Calculated properties

- VCo₂Ca₇O₁₂ in R32: PBE+U lattice constant a 9.207 Å, lattice constant c 10.71 Å
- Ga₅Mn₃V₃ in P6₃/mmc: DFT-PBE lattice constant a 8.433 Å, lattice constant c 5.136 Å
- Mg3CdZn2O6 in Cm: DFT-PBE lattice constant a 12.16 Å, lattice constant b 3.346 Å, lattice constant c 7.903 Å, density 4.390 g/cm³, mean distance to the nearest neighbour 2.009 Å, β of the conventional cell 104.1 °
- Cu₃AgO₂ in R3̄m, under 8 GPa pressure: DFT-PBEsol lattice constant a 5.405 Å, density 7.162 g/cm³, mean distance to the nearest neighbour 1.861 Å, shortest distance from Ag to its first shell of neighbours 2.110 Å, longest distance from Ag to its first shell of neighbours 2.110 Å, change in volume -7.260 %
- Nb₅HfN₆ in C2/m: DFT-r2SCAN lattice constant a 16.14 Å, lattice constant b 3.098 Å, lattice constant c 5.522 Å, density 9.228 g/cm³, mean distance to the nearest neighbour 2.184 Å, β of the conventional cell 108.6 °
- Zn₂Mg₂TeSe₃ in Fmm2, ε_biax = +0.75% in the (001) plane: DFT-PBE lattice constant a 8.498 Å, lattice constant b 8.538 Å, lattice constant c 11.89 Å, density 4.188 g/cm³, mean distance to the nearest neighbour 2.554 Å, shortest distance from Zn to its first shell of neighbours 2.505 Å
- Cd₅ZnP₂BiAs in Amm2, ε_biax = +3% in the (001) plane: DFT-PBEsol lattice constant a 6.913 Å, lattice constant b 8.855 Å, lattice constant c 8.360 Å, density 6.317 g/cm³, mean distance to the nearest neighbour 2.520 Å, shortest distance from Cd to its first shell of neighbours 2.540 Å
- PtTaS₄ in C2/m, under 1 GPa pressure: PBE+D3(BJ) lattice constant a 12.31 Å, lattice constant b 3.476 Å, lattice constant c 5.947 Å, density 7.503 g/cm³, mean distance to the nearest neighbour 2.422 Å, mean distance from the Ta site to its 6 nearest neighbours 2.457 Å
- Ca2TiSnO6 in P4/mmm, at 4 GPa: DFT-PBEsol lattice constant a 5.516 Å, lattice constant c 3.917 Å, density 4.775 g/cm³, mean distance to the nearest neighbour 2.090 Å, mean distance from the Ca site to its 12 nearest neighbours 2.762 Å
- A15 AuNb₃: DFT-PBEsol lattice constant a 5.170 Å, density 11.43 g/cm³, mean distance to the nearest neighbour 2.661 Å, shortest distance from Nb to its first shell of neighbours 2.585 Å, longest distance from Nb to its first shell of neighbours 3.166 Å; vs measured: a = 5.21 Å (A15)
- SiWO5 in Pm, +1% biaxial strain in the (001) plane: DFT-PBEsol lattice constant a 5.054 Å, lattice constant b 3.291 Å, lattice constant c 6.256 Å, density 5.034 g/cm³, mean distance to the nearest neighbour 1.742 Å, shortest distance from O to its first shell of neighbours 1.663 Å
- AlInPAs in Pmm2: DFT-PBE lattice constant a 4.109 Å, lattice constant b 4.138 Å, lattice constant c 5.848 Å, density 4.136 g/cm³, mean distance to the nearest neighbour 2.477 Å, shortest distance from P to its first shell of neighbours 2.422 Å
- Ga2AlN3 in R3, +1.2% biaxial strain in the (0001) plane: DFT-PBE lattice constant a 5.586 Å, lattice constant c 15.44 Å, density 4.976 g/cm³, mean distance to the nearest neighbour 1.940 Å, shortest distance from Ga to its first shell of neighbours 1.966 Å, longest distance from Ga to its first shell of neighbours 1.998 Å
- zirconium(III) chloride in P6₃/mcm, ε_biax = -0.8% in the (0001) plane: r2SCAN+D3(BJ) lattice constant a 6.293 Å, lattice constant c 6.009 Å, density 3.184 g/cm³, mean distance to the nearest neighbour 2.542 Å, shortest distance from Zr to its first shell of neighbours 2.542 Å, longest distance from Zr to its first shell of neighbours 2.542 Å; vs measured: unstrained ZrCl3 (P63/mcm): a = 6.384, c = 6.134 Å (powder, Guinier X-ray diffraction); unstrained ZrCl3 (phase not stated): density 3.05 g/cm³
- Zr₃HfS₈ in I4̄2m, under 0.5 GPa pressure: DFT-PBE lattice constant a 6.232 Å, lattice constant c 12.84 Å, density 4.718 g/cm³, mean distance to the nearest neighbour 2.515 Å, shortest distance from S to its first shell of neighbours 2.449 Å, longest distance from S to its first shell of neighbours 2.737 Å
- trimolybdenum phosphide in I4̄2m, ε_biax = +0.5% in the (001) plane: DFT-PBE lattice constant a 9.883 Å, lattice constant c 4.822 Å, density 8.992 g/cm³, mean distance to the nearest neighbour 2.478 Å, shortest distance from Mo to its first shell of neighbours 2.448 Å, longest distance from Mo to its first shell of neighbours 3.210 Å; vs measured: unstrained Mo3P (tetragonal, I-42m): density 9.07 g/cm³; unstrained Mo3P (α-V3S type, I-42m): a = 9.794, c = 4.827 Å